| Compound | Space group | Case | Functional | Result | experimental value |
|---|---|---|---|---|---|
| trigonal PtAl2V2Te7 | P3m1 | - | r2SCAN+D4 | mean atomic volume 28.0 Å³/atom | - |
| rhombohedral YWN3(11-20) surface | R3c | - | DFT (r2SCAN) | specific surface energy 1.48 J m-2 | - |
| monoclinic Ge4Te3Se | Pm | - | hybrid DFT (HSE06) | calculated energy band gap 0.73 eV | - |
| tetragonal HfNb2Sn | P42/mmc | - | DFT-PBEsol | enthalpy of formation -0.20 eV/atom | - |
| orthorhombic YScTe6 | Pmmn | - | r2SCAN+rVV10 | crystallographic density Dx 6.42 g/cm^3; formation energy ΔEcp relative to the most competing phases 38 meV atom⁻¹; cohesive energy Ec 3.90 eV/atom; Fermi-level density of states 0.23 per eV per atom | - |
| V2O5 | Pnma | - | r2SCAN+rVV10 | mean atomic volume 12.4 Å³/atom | V2O5 (Pmmn): volume 12.80 Å³/atom (292 K, diffraction) |
| cubic ScHf3C4 | Pm-3m | - | anisotropic Eliashberg theory in r2SCAN | anisotropic Eliashberg Tc (r2SCAN) 0.0 K | - |
| TiV2O3 | P-3m1 | - | DFT (r2SCAN) | mean atomic volume 9.8 Å³/atom | - |
| TiN3 | P4/mmm | - | DFT (r2SCAN) | modulus of rigidity 80 GPa; Young's modulus E 205 GPa | - |
| rhombohedral VW3Se5S3 | R3m | - | r2SCAN+rVV10 | incompressibility 54 GPa | - |
| spinel ZnRh2O4 | - | - | r2SCAN, Reuss's bound at 300 K | BR (300 K, r2SCAN) 194.0 GPa | - |
| tetragonal Al2Ge7Se(001) surface | I-4m2 | - | r2SCAN+rVV10 | specific surface energy 0.94 J m-2 | - |
| tetragonal Be2Si9S20 | P-42m | - | hybrid DFT (HSE06) | enthalpy of formation -0.77 eV/atom | - |
| CsCr3O8 | Pnma | - | r2SCAN+U, with HSE06's ε∞ | highest zone-centre phonon wavenumber with the longitudinal-optical (LO) correction 1051 cm⁻¹; static birefringence 0.59 | - |
| monoclinic SrPdH4 | C2/c | - | r2SCAN+rVV10 | net magnetic moment μ 0.00 μ_B/atom | - |
| rhombohedral PbGeTeS | R3m | - | r2SCAN+rVV10 | crystallographic density Dx 6.71 g/cm^3; formation energy ΔEcp relative to the most competing phases 95 meV atom⁻¹; cohesive energy Ec 3.47 eV/atom | - |
| trigonal Zr4P3Te2 | P-3m1 | - | r2SCAN+D4 | enthalpy of formation -1.39 eV/atom | - |
| MgAl2S4 | Fd-3m | - | r2SCAN+rVV10 | crystallographic density Dx 2.62 g/cm^3; formation energy ΔEcp relative to the most competing phases 16 meV atom⁻¹; cohesive energy Ec 4.48 eV/atom | - |
| cubic Hf3TiO8 | P-43m | - | DFT-PBEsol | crystallographic density Dx 9.27 g/cm^3; formation energy ΔEcp relative to the most competing phases 33 meV atom⁻¹ | - |
| trigonal WRe3C2 | P3m1 | - | DFT (r2SCAN) | current spin polarization P (majority minus minority) 0.00 %; minimum plasma energy ħω_p over all directions 3.36 eV; highest Drude plasma frequency along any direction 4.44 eV; ρλ product 14.8 10⁻¹⁶ Ω m²; ρλ along the best axis 13.2 10⁻¹⁶ Ω m²; resistivity–mean free path product along the least favorable axis 19.4 10⁻¹⁶ Ω m² | - |
| rhombohedral TaSi2P4 | R3m | - | r2SCAN+rVV10 | crystallographic density Dx 4.45 g/cm^3; formation energy ΔEcp relative to the most competing phases 61 meV atom⁻¹; cohesive energy Ec 4.96 eV/atom; Fermi-level density of states 0.20 per eV per atom | - |
| Mn2TiGe | Fm-3m | - | DFT (r2SCAN) | enthalpy of formation -0.28 eV/atom | - |
| rhombohedral AlMoO3 | R3m | - | r2SCAN+U | site magnetic moment (max.) 1.77 μB; saturation magnetization 0.00 T; energy of the lowest non-ferromagnetic order relative to the ferromagnetic state -97 meV per magnetic atom | - |
| Pd3Ag2Au3 | I-4m2 | (116) surface | DFT (r2SCAN) | E_vac − EF 4.90 eV | - |
| Mg3Te2I2 | Pmn21 | - | r2SCAN+rVV10 | maximum thickness-extensional electromechanical coupling k_t² 5.3 %; maximum longitudinal piezoelectric coefficient d33 12.2 pC/N; e33,max 0.35 C m⁻²; max. clamped-film piezoelectric constant e31,f 0.19 C m⁻²; maximum piezoelectric voltage constant g33 187.0 mV m/N; maximum piezoelectric energy-harvesting FOM (e31,f)²/(ε_0ε_r) 0.6 GPa | - |
| orthorhombic MnRuSn(010) surface | Pnma | - | DFT (r2SCAN) | specific surface energy 1.25 J m-2 | - |
| monoclinic K5CuO2(O2) | C2/c | - | r2SCAN+U | crystallographic density Dx 2.73 g/cm^3 | - |
| monoclinic CdAl3SiN5 | P21 | - | hybrid DFT (HSE06) | calculated smallest valence-to-conduction band separation at the same k-point 4.16 eV; calculated band gap with SOC 3.99 eV | - |
| orthorhombic RbCuTe2Se2 | P212121 | - | DFT (r2SCAN) | incompressibility 15 GPa | - |
| cubic Ti3Cu | Pm-3n | - | DFT (r2SCAN) | enthalpy of formation -0.05 eV/atom | - |
| AsTe3 | R-3m | - | r2SCAN+rVV10 | incompressibility 62 GPa | - |
| trigonal Ag3Zn5Al3 | P3m1 | - | DFT (r2SCAN) | rms Fermi velocity 10.04 10⁵ m/s; ωp (E ∥ a) 6.76 eV; ωp (E ∥ b) 6.76 eV; plasma energy along the c direction 7.30 eV | - |